Relaxed structures from a DFT study of Hf on Sb's site in Sb2S3 (Pnma)

They can include metastable forms and reference structures, such as a clean host or a free molecule. Learned potentials proposed many of the starting structures, and made any amorphous part.

A periodic cell (HfS36Sb23, charge -1), relaxed in r2SCAN+rVV10:
60
Lattice="0 0 -11.2231 0 -11.4668 0 -11.522 0 0" pbc="T T T"
S -10.402 -0.892 -10.822
Sb -1.919 -6.985 -10.602
Sb -9.656 -6.889 -10.556
Sb -5.771 -6.983 -10.546
S -2.212 -1.375 -10.298
S -5.951 -1.499 -10.107
S -1.805 -9.341 -9.681
S -9.746 -9.231 -9.679
S -5.797 -9.23 -9.52
Sb -11.007 -2.475 -9.05
Sb -3.948 -2.562 -9.046
S -3.785 -6.374 -8.798
S -7.744 -6.326 -8.801
S -0.024 -6.289 -8.795
Sb -7.885 -2.776 -8.7
S -7.72 -0.656 -7.347
S -11.345 -0.574 -7.321
S -3.82 -0.599 -7.339
Sb -11.513 -8.271 -7.184
Sb -7.679 -8.317 -7.237
Sb -3.826 -8.329 -7.203
S -5.699 -3.539 -6.454
S -1.859 -3.541 -6.512
S -9.502 -3.518 -6.388
S -5.741 -7.196 -6.03
S -9.59 -7.137 -6.007
S -1.909 -7.168 -5.947
Sb -1.851 -1.257 -5.653
Sb -5.668 -1.247 -5.595
Sb -9.534 -1.186 -5.543
Sb -7.602 -4.598 -4.73
Sb -3.768 -4.568 -4.721
Sb -0.041 -4.591 -4.72
S -7.704 -9.961 -4.628
S -3.833 -10.022 -4.572
S -0.006 -9.935 -4.603
S -11.494 -2.311 -3.773
S -3.785 -2.269 -3.788
S -7.58 -2.362 -3.689
Sb -9.607 -8.787 -3.373
Sb -5.765 -8.951 -3.305
Sb -1.926 -8.892 -3.287
S -9.568 -5.252 -3.008
S -1.879 -5.173 -2.957
S -5.67 -5.243 -2.948
S -9.678 -10.791 -1.878
S -5.802 -11.003 -1.844
S -1.85 -10.934 -1.739
Sb -9.572 -3.174 -1.64
Sb -5.744 -3.18 -1.483
Sb -1.886 -3.059 -1.361
S -11.509 -7.974 -1.168
S -3.865 -8.082 -1.057
S -7.67 -8.038 -1.06
S -3.763 -4.317 -0.206
S -11.415 -4.232 -0.207
S -7.685 -4.242 -0.242
Sb -3.857 -10.416 -0.062
Sb -7.774 -10.336 -0.118
Hf -0.019 -10.219 -0.078

A periodic cell (HfS72Sb47, charge +1), relaxed in r2SCAN+rVV10:
120
Lattice="0 11.4668 -11.2231 0 -11.4668 -11.2231 -11.522 0 -11.2231" pbc="T T T"
Sb -9.705 -1.151 -28.04
S -7.724 1.451 -27
S -7.715 -2.243 -26.383
Sb -9.628 2.55 -25.706
S -9.638 -5.179 -25.566
S -9.73 6.233 -25.507
S -9.645 0.525 -24.204
S -5.817 0.495 -24.216
Sb -9.655 -3.166 -24.003
Sb -5.852 -3.22 -23.982
S -11.478 -8.024 -23.557
S -7.706 3.447 -23.446
S -7.757 -4.309 -22.74
S -7.825 7.259 -22.732
Hf -11.474 -10.265 -22.48
Sb -3.857 1.128 -22.489
Sb -7.705 1.183 -22.455
Sb -9.605 -6.916 -21.717
Sb -9.566 4.589 -21.694
Sb -5.702 4.553 -21.693
S -10.329 10.49 -21.723
S -9.638 -1.421 -21.394
S -5.874 -1.439 -21.351
S -2.21 -1.441 -21.367
S -1.775 2.105 -20.874
S -9.723 -9.237 -20.836
S -9.6 2.335 -20.679
S -5.743 2.27 -20.736
Sb -0.181 -2.343 -20.214
Sb -4.025 -2.587 -20.06
Sb -7.773 -2.531 -20.101
S -3.757 5.11 -19.999
S -7.628 5.225 -19.952
S -7.76 -6.292 -19.942
S -3.872 -6.252 -19.891
Sb -7.582 8.985 -19.907
S -7.853 11.086 -18.648
S -3.973 -0.562 -18.532
S -7.77 -0.542 -18.543
S -0.165 -0.465 -18.53
Sb -7.72 -8.279 -18.368
Sb -7.673 3.194 -18.434
Sb -3.839 3.156 -18.378
Sb -0.025 3.194 -18.352
S -5.949 8.16 -18.111
S -9.673 -3.462 -17.751
S -2.017 -3.448 -17.786
S -9.691 8.051 -17.821
S -5.88 -3.471 -17.741
S -9.571 4.316 -17.174
S -5.718 4.284 -17.178
S -9.66 -7.153 -17.124
S -5.82 -7.197 -17.139
S -1.939 -7.201 -17.108
S -1.941 4.31 -17.137
Sb -5.815 10.372 -16.9
Sb -9.694 -1.169 -16.796
Sb -5.853 -1.195 -16.78
Sb -2.031 -1.177 -16.786
Sb -0.141 -4.546 -16.108
Sb -7.874 6.937 -16.087
Sb -7.753 -4.603 -15.974
Sb -3.936 -4.588 -16.023
Sb -3.906 6.861 -15.964
S -3.845 1.445 -15.768
S -11.489 1.454 -15.796
S -7.668 1.464 -15.796
S -0.034 1.471 -15.765
S -3.851 -10.059 -15.74
S -4.021 9.219 -15.231
S -0.064 -2.29 -15.084
S -7.776 -2.34 -14.975
S -3.935 -2.328 -15.028
Sb -9.587 2.596 -14.556
Sb -1.885 -8.981 -14.479
Sb -5.774 -8.948 -14.505
Sb -5.766 2.54 -14.505
Sb -1.944 2.553 -14.483
S -1.973 -5.215 -14.307
S -5.835 6.254 -14.308
S -2.088 6.276 -14.31
S -5.829 -5.249 -14.243
S -5.755 0.518 -12.981
S -1.932 0.541 -12.964
S -9.635 0.603 -13.004
S -1.792 -10.989 -12.89
Sb -9.725 -3.163 -12.867
Sb -1.984 -3.186 -12.79
Sb -5.857 -3.2 -12.748
Sb -2.055 8.297 -12.728
S -3.839 -8.084 -12.275
S -7.67 3.433 -12.215
S -3.864 3.448 -12.184
S -0.021 3.471 -12.199
S -3.864 -4.296 -11.504
S -0.024 -4.273 -11.542
S -3.958 7.159 -11.472
S -0.167 7.202 -11.545
Sb -7.706 1.152 -11.269
Sb -3.866 1.188 -11.202
Sb -0.019 1.2 -11.227
Sb -1.839 -7.023 -10.566
Sb -5.763 4.541 -10.447
Sb -1.911 4.589 -10.411
S -1.897 -1.418 -10.178
S -5.747 -1.485 -10.12
S -5.792 2.279 -9.449
S -1.936 2.317 -9.426
Sb -3.796 -2.555 -8.923
Sb -0.026 -2.537 -8.9
S -0.03 -6.308 -8.755
S -0.007 5.258 -8.693
S -3.842 -0.496 -7.416
S -0.013 -0.515 -7.366
Sb -3.854 3.184 -7.187
Sb -0.006 3.225 -7.205
S -1.954 -3.426 -6.626
Sb -1.993 -1.152 -5.667
Sb -0.054 -4.525 -4.9
S -0.113 -2.303 -3.83

A periodic cell (HfS72Sb47, charge -1), relaxed in r2SCAN+rVV10:
120
Lattice="0 11.4668 -11.2231 0 -11.4668 -11.2231 -11.522 0 -11.2231" pbc="T T T"
S -11.381 -0.498 -29.764
Sb -11.519 3.165 -29.607
Sb -9.526 -1.258 -28.062
Sb -11.502 -4.564 -27.263
S -7.696 1.438 -27.007
S -11.521 -2.277 -26.312
S -7.731 -2.406 -26.069
Sb -9.598 2.534 -25.709
S -9.535 6.258 -25.583
S -9.737 -5.264 -25.431
S -9.635 0.497 -24.228
S -5.808 0.484 -24.227
Sb -9.618 -3.191 -24.012
Sb -5.739 -3.209 -23.96
S -11.519 -8.095 -23.494
S -7.705 3.41 -23.472
S -7.748 -4.274 -22.697
S -11.381 7.2 -22.699
Sb -3.897 1.116 -22.496
Sb -7.749 1.164 -22.46
Sb -9.653 -6.94 -21.79
S -10.171 10.505 -21.817
Sb -9.64 4.559 -21.724
Sb -5.723 4.555 -21.668
S -9.644 -1.43 -21.389
S -5.774 -1.442 -21.356
S -1.916 -1.32 -21.377
S -9.727 -9.266 -20.884
S -1.801 2.124 -20.85
S -9.602 2.308 -20.685
S -5.751 2.265 -20.725
Sb -7.325 8.808 -20.304
Sb -11.474 9.093 -20.277
Sb -7.721 -2.533 -20.103
S -7.755 -6.35 -19.981
S -3.877 -6.27 -19.95
Sb -3.856 -2.478 -20.046
S -3.78 5.149 -20.002
S -7.646 5.23 -19.97
S -7.745 -0.477 -18.633
S -3.805 -0.437 -18.597
S -7.519 10.774 -18.552
Sb -7.706 3.201 -18.47
Sb -7.7 -8.341 -18.402
Sb -3.838 3.193 -18.398
S -5.746 -3.351 -17.956
S -9.636 -3.439 -17.864
S -1.855 -3.402 -17.872
S -9.514 7.915 -17.718
S -5.755 7.872 -17.455
S -9.607 -7.182 -17.174
S -5.806 -7.224 -17.19
S -1.965 -7.194 -17.171
S -9.628 4.308 -17.219
S -5.737 4.299 -17.186
S -1.892 4.311 -17.169
Sb -9.657 -1.164 -16.915
Sb -5.75 -1.131 -16.889
Sb -1.858 -1.171 -16.834
Sb -5.745 10.257 -16.767
Sb -7.741 -4.536 -16.145
Sb -3.762 -4.542 -16.081
Sb -7.709 6.835 -15.923
Sb -3.901 6.809 -15.889
S -3.837 -10.054 -15.76
S -7.713 1.501 -15.821
S -3.831 1.506 -15.807
S -0.003 1.474 -15.797
S -7.672 -2.269 -15.168
S -3.848 -2.241 -15.168
S -3.784 9.049 -14.841
Sb -9.641 2.618 -14.602
Sb -5.776 2.605 -14.57
Sb -5.763 -8.952 -14.51
Sb -1.911 -8.971 -14.504
Sb -1.909 2.589 -14.527
S -5.749 -5.211 -14.409
S -1.987 -5.158 -14.309
S -1.786 6.194 -14.206
S -5.769 6.159 -14.125
S -5.779 0.569 -13.093
S -9.705 0.632 -13.045
S -1.93 0.555 -13.033
S -1.829 -10.986 -12.933
Sb -9.604 -3.189 -12.866
Sb -5.772 -3.187 -12.939
Sb -1.885 8.275 -12.821
Sb -1.96 -3.09 -12.653
S -3.841 -8.101 -12.278
S -7.704 3.472 -12.292
S -3.863 3.475 -12.278
S -0.012 3.443 -12.231
S -7.626 -4.238 -11.578
S -3.931 -4.278 -11.538
S -0.123 -4.31 -11.48
S -3.753 7.22 -11.462
Sb -7.765 1.175 -11.366
Sb -0.091 1.129 -11.253
Sb -3.924 1.211 -11.288
Hf -0.039 -10.401 -11.193
Sb -1.813 -7.022 -10.6
Sb -5.808 4.573 -10.481
Sb -1.949 4.577 -10.508
S -5.768 -1.236 -10.426
S -1.842 -1.398 -10.323
S -5.796 2.29 -9.544
S -1.961 2.299 -9.519
Sb -4.334 -2.717 -9.063
Sb -0.099 -2.564 -9.073
S -0.014 -6.328 -8.773
S -0.028 5.222 -8.747
S -3.999 -0.7 -7.36
S -0.127 -0.562 -7.402
Sb -3.863 3.164 -7.232
Sb -0.039 3.196 -7.236
S -2.017 -3.563 -6.534
Sb -1.964 -1.255 -5.696
Sb -0.105 -4.562 -4.884
S -0.008 1.453 -4.615
S -0.013 -2.304 -3.885

A periodic cell (HfS72Sb47, atomic moments summing to 0.5 μB), relaxed in r2SCAN+rVV10:
120
Lattice="0 11.4668 -11.2231 0 -11.4668 -11.2231 -11.522 0 -11.2231" pbc="T T T"
Sb -9.599 -1.173 -28.125
S -7.72 1.447 -27.024
S -7.719 -2.297 -26.333
Sb -9.615 2.548 -25.731
S -9.647 -5.201 -25.582
S -9.649 6.215 -25.525
S -5.809 0.495 -24.251
S -9.637 0.521 -24.226
Sb -9.637 -3.199 -24.05
Sb -5.809 -3.232 -24.035
S -11.48 -7.974 -23.613
S -7.694 3.439 -23.476
S -7.745 -4.307 -22.763
S -7.717 7.24 -22.76
Hf -11.499 -10.221 -22.543
Sb -3.854 1.131 -22.535
Sb -7.706 1.181 -22.481
S -10.415 10.523 -21.904
Sb -9.617 -6.906 -21.763
Sb -9.598 4.585 -21.712
Sb -5.723 4.56 -21.713
S -9.644 -1.428 -21.388
S -5.849 -1.448 -21.384
S -2.181 -1.43 -21.392
S -9.724 -9.236 -20.897
S -1.774 2.12 -20.918
S -5.734 2.274 -20.757
S -9.597 2.322 -20.705
Sb -7.634 8.966 -20.257
Sb -3.988 -2.583 -20.102
Sb -7.755 -2.536 -20.11
S -7.756 -6.317 -19.975
S -3.752 5.123 -20.029
S -7.632 5.221 -19.976
S -3.869 -6.258 -19.928
S -3.926 -0.555 -18.578
S -7.736 -0.522 -18.581
S -0.05 -0.459 -18.594
S -7.684 10.93 -18.631
Sb -7.668 3.184 -18.48
Sb -7.717 -8.314 -18.402
Sb -3.816 3.17 -18.416
Sb -0.01 3.191 -18.391
S -1.951 -3.437 -17.859
S -9.645 -3.448 -17.81
S -5.845 -3.45 -17.8
S -9.625 8.008 -17.844
S -5.774 7.999 -17.813
S -9.64 -7.165 -17.164
S -5.823 -7.212 -17.184
S -1.948 -7.205 -17.161
S -9.581 4.303 -17.226
S -5.702 4.288 -17.215
S -1.908 4.316 -17.169
Sb -5.786 10.278 -16.854
Sb -9.635 -1.183 -16.835
Sb -5.789 -1.181 -16.83
Sb -1.937 -1.185 -16.844
Sb -7.715 -4.576 -16.061
Sb -3.844 -4.574 -16.081
Sb -0.015 -4.543 -16.146
Sb -7.757 6.919 -16.134
Sb -3.938 6.898 -16.08
S -3.841 -10.042 -15.775
S -11.492 1.479 -15.835
S -7.663 1.49 -15.839
S -3.828 1.459 -15.806
S -0.018 1.47 -15.794
S -3.87 -2.306 -15.102
S -0.031 -2.293 -15.123
S -3.877 9.156 -15.065
S -7.73 -2.326 -15.043
Sb -9.585 2.639 -14.618
Sb -5.75 2.564 -14.555
Sb -5.772 -8.943 -14.534
Sb -1.898 -8.944 -14.527
Sb -1.925 2.554 -14.511
S -5.78 -5.239 -14.322
S -1.953 -5.211 -14.348
S -5.813 6.231 -14.333
S -1.964 6.228 -14.301
S -9.642 0.643 -13.076
S -1.807 -10.966 -12.953
S -5.759 0.534 -13.041
S -1.929 0.535 -12.998
Sb -9.685 -3.186 -12.891
Sb -5.79 -3.21 -12.82
Sb -1.948 -3.199 -12.827
Sb -1.977 8.25 -12.816
S -3.838 -8.074 -12.31
S -7.665 3.451 -12.26
S -3.86 3.453 -12.233
S -0.016 3.458 -12.222
S -3.843 -4.297 -11.535
S -0.034 -4.268 -11.54
S -3.904 7.156 -11.525
S -0.039 7.197 -11.526
Sb -7.736 1.157 -11.342
Sb -0.028 1.186 -11.255
Sb -3.887 1.192 -11.247
Sb -1.84 -7.004 -10.613
Sb -5.781 4.55 -10.484
Sb -1.94 4.59 -10.461
S -5.708 -1.425 -10.194
S -1.928 -1.431 -10.166
S -5.798 2.279 -9.503
S -1.944 2.315 -9.476
Sb -0.132 9.133 -9.075
Sb -3.831 -2.562 -8.949
Sb -0.022 -2.543 -8.903
S -0.02 -6.305 -8.789
S -0.011 5.234 -8.731
S -3.851 -0.547 -7.377
S -0.028 -0.528 -7.364
Sb -3.862 3.168 -7.232
Sb -0.016 3.198 -7.232
S -1.941 -3.452 -6.594
Sb -1.964 -1.183 -5.636
Sb -0.073 -4.577 -4.824
S -0.04 -2.32 -3.814

A periodic cell (HfS36Sb23, charge +1), relaxed in r2SCAN+rVV10:
60
Lattice="0 0 -11.2231 0 -11.4668 0 -11.522 0 0" pbc="T T T"
Sb -5.745 -6.961 -10.502
Sb -9.569 -6.889 -10.423
Sb -1.926 -6.909 -10.412
S -9.686 -1.365 -10.194
S -5.788 -1.439 -10.174
S -1.915 -1.404 -10.188
S -9.739 -9.27 -9.636
S -1.763 -9.284 -9.626
S -5.762 -9.223 -9.493
Sb -7.721 -2.488 -8.901
Sb -3.852 -2.515 -8.89
Sb -0.022 -2.529 -8.937
S -11.518 -6.27 -8.682
S -7.717 -6.316 -8.712
S -3.793 -6.338 -8.702
S -7.715 -0.493 -7.381
S -3.845 -0.507 -7.383
S -0.019 -0.53 -7.365
Sb -3.826 -8.353 -7.127
Sb -11.504 -8.298 -7.13
Sb -7.672 -8.336 -7.142
S -5.777 -3.414 -6.674
S -9.601 -3.435 -6.604
S -1.935 -3.439 -6.61
S -5.742 -7.212 -5.968
S -9.578 -7.2 -5.887
S -1.904 -7.216 -5.882
Sb -9.63 -1.168 -5.627
Sb -5.78 -1.176 -5.635
Sb -1.936 -1.174 -5.63
Sb -11.517 -4.531 -4.861
Sb -7.689 -4.535 -4.856
Sb -3.824 -4.54 -4.849
S -0.011 -10.027 -4.578
S -3.847 -10.051 -4.55
S -7.683 -10.038 -4.549
S -7.668 -2.28 -3.87
S -3.876 -2.28 -3.879
S -0.009 -2.274 -3.871
Sb -5.766 -8.954 -3.251
Sb -9.611 -8.926 -3.314
Sb -1.926 -8.93 -3.313
S -9.593 -5.175 -3.118
S -5.758 -5.232 -3.106
S -1.927 -5.178 -3.118
S -5.754 -10.982 -1.762
S -9.721 -10.907 -1.689
S -1.802 -10.915 -1.675
Sb -9.585 -3.169 -1.571
Sb -5.75 -3.243 -1.573
Sb -1.922 -3.171 -1.562
S -11.516 -7.849 -1.202
S -3.851 -8.05 -0.992
S -7.664 -8.043 -0.992
S -11.509 -4.252 -0.31
S -7.692 -4.309 -0.295
S -3.802 -4.316 -0.295
Hf -11.515 -9.948 -0.164
Sb -7.675 -10.321 -0.004
Sb -3.836 -10.329 -0.011

A periodic cell (HfS36Sb23, charge -1), relaxed in r2SCAN+rVV10 with forces of up to 0.12 eV/Å left:
60
Lattice="0 0 -11.2231 0 -11.4668 0 -11.522 0 0" pbc="T T T"
S -10.371 -0.883 -10.818
Sb -1.986 -6.977 -10.604
Sb -9.731 -6.891 -10.578
Sb -5.839 -6.961 -10.542
S -2.142 -1.307 -10.321
S -5.885 -1.457 -10.105
S -1.871 -9.322 -9.67
S -9.804 -9.231 -9.684
S -5.854 -9.214 -9.53
Sb -10.95 -2.456 -9.027
Sb -3.88 -2.495 -9.042
S -7.798 -6.314 -8.815
S -3.852 -6.338 -8.8
S -0.075 -6.277 -8.811
Sb -7.842 -2.752 -8.677
S -7.671 -0.622 -7.353
S -11.291 -0.55 -7.324
S -3.757 -0.547 -7.332
Sb -7.724 -8.29 -7.234
Sb -3.877 -8.298 -7.218
Sb -0.036 -8.246 -7.186
S -5.642 -3.506 -6.468
S -1.806 -3.511 -6.508
S -9.441 -3.487 -6.398
S -5.79 -7.167 -6.029
S -9.633 -7.109 -6.012
S -1.957 -7.138 -5.964
Sb -5.593 -1.22 -5.588
Sb -1.786 -1.228 -5.64
Sb -9.466 -1.153 -5.549
Sb -11.493 -4.57 -4.717
Sb -7.519 -4.566 -4.732
Sb -3.691 -4.534 -4.737
S -3.882 -9.985 -4.577
S -7.762 -9.934 -4.62
S -0.055 -9.908 -4.612
S -11.437 -2.286 -3.776
S -3.731 -2.23 -3.803
S -7.522 -2.328 -3.693
Sb -9.663 -8.765 -3.367
Sb -5.816 -8.923 -3.298
Sb -1.976 -8.868 -3.286
S -9.513 -5.23 -3.012
S -5.612 -5.205 -2.953
S -1.829 -5.143 -2.97
S -5.86 -10.983 -1.853
S -9.751 -10.777 -1.88
S -1.91 -10.914 -1.756
Sb -9.521 -3.155 -1.643
Sb -5.691 -3.146 -1.476
Sb -1.835 -3.028 -1.355
S -3.923 -8.073 -1.07
S -7.729 -8.029 -1.065
S -0.055 -7.998 -1.131
S -3.709 -4.276 -0.2
S -11.374 -4.216 -0.222
S -7.63 -4.21 -0.242
Sb -3.95 -10.4 -0.075
Sb -7.867 -10.325 -0.116
Hf -0.108 -10.269 -0.048

A periodic cell (HfS72Sb47, charge -1), relaxed in r2SCAN+rVV10:
120
Lattice="0 11.4668 -11.2231 0 -11.4668 -11.2231 -11.522 0 -11.2231" pbc="T T T"
S -11.275 -0.551 -29.77
Sb -11.486 3.187 -29.58
Sb -9.506 -1.151 -27.998
S -11.495 1.462 -26.995
S -7.683 1.458 -27.004
S -11.498 -2.336 -26.223
S -7.586 -2.397 -26.065
Sb -9.584 2.531 -25.691
S -9.547 6.227 -25.548
S -9.602 -5.252 -25.427
S -9.593 0.501 -24.195
S -5.77 0.486 -24.241
Sb -9.57 -3.197 -23.99
Sb -5.705 -3.206 -23.987
S -11.465 -7.989 -23.581
S -11.499 3.418 -23.418
S -7.653 3.412 -23.446
S -7.649 -4.28 -22.699
S -11.388 7.185 -22.7
S -7.701 7.241 -22.71
Hf -11.497 -10.254 -22.508
Sb -11.52 1.147 -22.452
Sb -3.765 1.077 -22.517
Sb -7.634 1.157 -22.441
S -10.314 10.549 -22.058
Sb -9.598 -6.912 -21.766
Sb -5.675 4.528 -21.7
Sb -9.574 4.552 -21.672
S -2.057 -1.373 -21.509
S -5.769 -1.43 -21.38
S -9.618 -1.451 -21.333
S -9.706 -9.247 -20.897
S -1.752 2.122 -20.902
S -9.562 2.292 -20.667
S -5.705 2.26 -20.716
Sb -3.783 -2.524 -20.238
Sb -10.916 9.039 -20.222
Sb -7.675 -2.54 -20.096
S -11.504 -6.327 -20.001
S -7.725 -6.338 -19.973
S -3.721 5.118 -20.009
S -7.611 5.21 -19.954
S -3.839 -6.271 -19.919
S -11.494 5.231 -19.934
Sb -7.856 8.713 -19.872
S -7.632 -0.498 -18.608
S -3.75 -0.53 -18.598
S -7.675 10.834 -18.546
Sb -7.682 -8.316 -18.372
Sb -11.492 3.196 -18.44
Sb -7.62 3.181 -18.45
Sb -3.775 3.18 -18.384
S -9.578 -3.406 -17.864
S -1.83 -3.502 -17.794
S -5.722 -3.43 -17.823
S -5.709 7.931 -17.629
S -9.446 7.963 -17.614
S -9.596 -7.157 -17.153
S -5.793 -7.195 -17.177
S -9.539 4.311 -17.21
S -5.659 4.295 -17.181
S -1.914 -7.196 -17.15
S -1.859 4.32 -17.144
Sb -5.683 -1.138 -16.903
Sb -9.546 -1.18 -16.823
Sb -1.867 -1.242 -16.837
Sb -5.657 10.217 -16.735
Sb -7.6 -4.537 -16.065
Sb -3.782 -4.524 -16.114
Sb -0.008 -4.606 -15.956
Sb -7.605 6.851 -15.929
Sb -3.765 6.87 -15.912
S -3.816 -10.019 -15.759
S -3.781 1.449 -15.778
S -11.468 1.506 -15.814
S -7.625 1.499 -15.814
S -11.457 -2.261 -15.082
S -7.658 -2.258 -15.106
S -3.781 -2.254 -15.131
S -3.788 9.17 -14.974
Sb -9.547 2.686 -14.627
Sb -5.739 -8.934 -14.49
Sb -1.879 -8.897 -14.534
Sb -5.704 2.549 -14.52
Sb -1.886 2.534 -14.464
S -1.942 -5.21 -14.275
S -5.742 -5.142 -14.312
S -5.626 6.174 -14.155
S -1.806 6.303 -14.214
S -9.622 0.692 -13.096
S -1.788 -10.934 -12.969
S -5.729 0.517 -13.019
S -1.89 0.507 -12.97
Sb -9.58 -3.196 -12.892
Sb -1.916 -3.17 -12.744
Sb -5.771 -3.146 -12.679
Sb -1.83 8.397 -12.549
S -3.81 -8.075 -12.283
S -7.634 3.448 -12.249
S -3.823 3.415 -12.204
S -3.85 -4.306 -11.497
S -0.042 -4.259 -11.466
S -3.706 7.163 -11.43
Sb -7.756 1.129 -11.341
Sb -3.896 1.146 -11.202
Sb -1.813 -6.998 -10.612
Sb -5.779 4.527 -10.488
Sb -1.931 4.562 -10.431
S -5.825 -1.484 -10.135
S -1.974 -1.449 -10.127
S -5.769 2.263 -9.495
S -1.913 2.289 -9.435
Sb -3.931 -2.553 -8.943
Sb -0.021 -2.549 -8.849
S -0.029 -0.504 -7.364
S -3.878 -0.574 -7.313
Sb -3.828 3.166 -7.216
S -1.911 -3.457 -6.54
Sb -1.867 -1.181 -5.617
Sb -0.016 -4.558 -4.783

A periodic cell (HfS36Sb23, charge +1), relaxed in HSE06:
60
Lattice="0 0 -11.2231 0 -11.4668 0 -11.522 0 0" pbc="T T T"
Sb -1.688 -7.054 -10.553
Sb -5.567 -6.991 -10.508
Sb -9.439 -6.946 -10.542
S -10.207 -1.006 -10.496
S -2.097 -1.461 -10.207
S -5.789 -1.527 -10.111
S -1.657 -9.367 -9.635
S -9.585 -9.236 -9.63
S -5.652 -9.236 -9.531
Sb -0.103 -2.351 -9.027
Sb -3.897 -2.606 -8.898
S -3.653 -6.404 -8.801
S -11.409 -6.322 -8.795
S -7.577 -6.328 -8.804
Sb -7.614 -2.478 -8.683
S -3.903 -0.587 -7.391
S -7.851 -0.426 -7.378
S -0.115 -0.509 -7.334
Sb -11.409 -8.256 -7.19
Sb -7.576 -8.278 -7.228
Sb -3.723 -8.32 -7.198
S -6.029 -3.321 -6.872
S -9.692 -3.441 -6.569
S -1.968 -3.45 -6.618
S -9.488 -7.175 -5.972
S -5.637 -7.242 -6.003
S -1.815 -7.217 -5.94
Sb -2.069 -1.198 -5.655
Sb -5.89 -1.135 -5.673
Sb -9.778 -1.186 -5.582
Sb -0.108 -4.515 -4.974
Sb -7.863 -4.55 -4.827
Sb -3.899 -4.617 -4.757
S -11.413 -10.019 -4.579
S -7.58 -10.015 -4.587
S -3.735 -10.077 -4.537
S -4.04 -2.301 -4.007
S -7.731 -2.295 -3.897
S -0.09 -2.319 -3.889
Sb -5.658 -8.999 -3.299
Sb -1.796 -9.037 -3.252
Sb -9.5 -8.937 -3.314
S -9.67 -5.187 -3.153
S -2.046 -5.174 -3.156
S -5.82 -5.223 -3.098
S -5.672 -10.985 -1.776
S -9.542 -10.902 -1.787
S -1.707 -10.994 -1.663
Sb -9.678 -3.172 -1.663
Sb -5.836 -3.255 -1.563
Sb -2.018 -3.188 -1.559
S -11.361 -8.044 -1.117
S -7.562 -8.076 -1.026
S -3.727 -8.118 -1.031
S -0.088 -4.26 -0.406
S -7.79 -4.25 -0.342
S -3.876 -4.326 -0.309
Sb -7.589 -10.325 -0.067
Sb -3.754 -10.351 -0.037
Hf -11.359 -10.277 -0.028

A periodic cell (HfS36Sb23, net moment 1 μB), relaxed in HSE06:
60
Lattice="0 0 -11.2231 0 -11.4668 0 -11.522 0 0" pbc="T T T"
Sb -1.849 -7.021 -10.552
S -10.361 -0.931 -10.631
Sb -5.737 -6.968 -10.485
Sb -9.617 -6.921 -10.539
S -5.753 -1.476 -10.116
S -2.096 -1.433 -10.125
S -1.789 -9.33 -9.623
S -9.706 -9.223 -9.634
S -5.769 -9.224 -9.525
Sb -0.056 -2.32 -9.029
Sb -3.908 -2.588 -8.867
Sb -7.646 -2.532 -8.884
S -3.777 -6.388 -8.778
S -7.693 -6.341 -8.786
S 0.001 -6.316 -8.786
S -7.648 -0.588 -7.321
S -3.844 -0.609 -7.302
S -11.506 -0.501 -7.302
Sb -11.504 -8.259 -7.178
Sb -7.666 -8.287 -7.212
Sb -3.814 -8.306 -7.184
S -1.87 -3.447 -6.572
S -9.558 -3.472 -6.537
S -5.74 -3.467 -6.509
S -9.577 -7.163 -5.983
S -5.731 -7.221 -5.99
S -1.899 -7.196 -5.941
Sb -9.542 -1.214 -5.604
Sb -5.705 -1.215 -5.562
Sb -1.883 -1.213 -5.6
Sb -11.496 -4.547 -4.853
Sb -7.669 -4.55 -4.838
Sb -3.811 -4.559 -4.811
S -11.506 -9.975 -4.563
S -7.689 -9.986 -4.566
S -3.823 -10.04 -4.526
S -11.495 -2.324 -3.838
S -7.663 -2.335 -3.811
S -3.806 -2.318 -3.831
Sb -5.755 -8.975 -3.285
Sb -9.595 -8.869 -3.321
Sb -1.898 -8.991 -3.243
S -9.587 -5.211 -3.101
S -5.714 -5.222 -3.084
S -1.892 -5.198 -3.088
S -5.787 -10.969 -1.775
S -9.668 -10.833 -1.794
S -1.83 -10.961 -1.67
Sb -5.721 -3.262 -1.552
Sb -9.591 -3.218 -1.633
Sb -1.889 -3.233 -1.564
S -11.482 -8 -1.094
S -7.668 -8.061 -1.012
S -3.843 -8.104 -1.018
S -11.484 -4.257 -0.283
S -7.673 -4.272 -0.308
S -3.79 -4.32 -0.272
Sb -7.765 -10.314 -0.067
Sb -3.913 -10.344 -0.037
Hf -0.003 -10.253 -0.013

A periodic cell (HfS36Sb23, charge -1), relaxed in HSE06:
60
Lattice="0 0 -11.2231 0 -11.4668 0 -11.522 0 0" pbc="T T T"
Hf -0.014 -10.58 -11.08
Sb -9.698 -6.995 -10.61
Sb -1.817 -7 -10.595
Sb -5.749 -6.92 -10.45
S -5.771 -1.187 -10.396
S -9.901 -0.984 -10.354
S -1.654 -0.99 -10.315
S -9.709 -9.271 -9.621
S -1.816 -9.276 -9.615
S -5.77 -9.193 -9.549
Sb 0.001 -2.28 -9.083
Sb -7.239 -2.575 -8.979
Sb -4.33 -2.576 -8.942
S -3.81 -6.361 -8.783
S -11.516 -6.331 -8.798
S -7.707 -6.336 -8.798
S -7.52 -0.678 -7.266
S -4.014 -0.675 -7.269
Sb -11.505 -8.265 -7.189
Sb -7.675 -8.264 -7.224
Sb -3.825 -8.289 -7.205
S -11.504 -0.516 -7.245
S -9.56 -3.523 -6.515
S -1.934 -3.518 -6.536
S -5.752 -3.55 -6.221
S -9.59 -7.163 -5.981
S -5.743 -7.21 -5.985
S -1.901 -7.172 -5.986
Sb -9.576 -1.264 -5.618
Sb -1.926 -1.277 -5.612
Sb -5.762 -1.208 -5.463
Sb -11.519 -4.548 -4.841
Sb -7.697 -4.608 -4.723
Sb -3.822 -4.608 -4.719
S -0.019 -9.984 -4.574
S -7.725 -9.979 -4.535
S -3.827 -9.986 -4.538
S -0.001 -2.296 -3.87
S -7.748 -2.388 -3.706
S -3.751 -2.378 -3.715
Sb -9.652 -8.93 -3.261
Sb -5.78 -8.922 -3.298
Sb -1.907 -8.936 -3.265
S -5.741 -5.278 -3.001
S -9.672 -5.21 -2.99
S -1.832 -5.216 -2.99
S -5.767 -10.911 -1.815
S -9.713 -10.908 -1.742
S -1.832 -10.911 -1.736
Sb -9.613 -3.198 -1.556
Sb -5.74 -3.219 -1.61
Sb -1.89 -3.209 -1.545
S -7.697 -8.038 -1.065
S -3.836 -8.04 -1.058
S -0.003 -8.179 -0.956
S -7.656 -4.226 -0.278
S -3.831 -4.235 -0.268
S -11.506 -4.231 -0.174
Sb -7.723 -10.275 -0.082
Sb -3.837 -10.281 -0.086
